zinc-blende ZnSe (F-43m) | PW91 | enthalpy of formation: -0.73 eV/atom; vs experimental value: formation enthalpy = -0.8457 eV/atom (298 K)
CoNi3Al4 (Im-3m) | revTPSS (remark: doubtful: it includes the strain energy of another functional's geometry) | enthalpy of formation: -0.64 eV/atom
Pb3CdTe4 (R-3m) | GGA-PBEsol | enthalpy of formation: -0.34 eV/atom
BeSTe4 (I-4) | r²SCAN | enthalpy of formation: 0.11 eV/atom
ordered Ta0.5Nb0.5N (P-6m2), (1,1) superlattice | PET-OMat-S (machine-learned potential) | enthalpy of formation: -1.17 eV/atom
B19 MoIr (Pmma) | revTPSS (remark: doubtful: it includes the strain energy of another functional's geometry) | enthalpy of formation: -0.33 eV/atom
B2 ScAg (Pm-3m) | GGA-PBEsol | enthalpy of formation: -0.31 eV/atom; vs experimental value: formation enthalpy = -52.5 kJ/mol
In2AlP2Sb (I-4m2) | GGA-PBEsol | enthalpy of formation: -0.20 eV/atom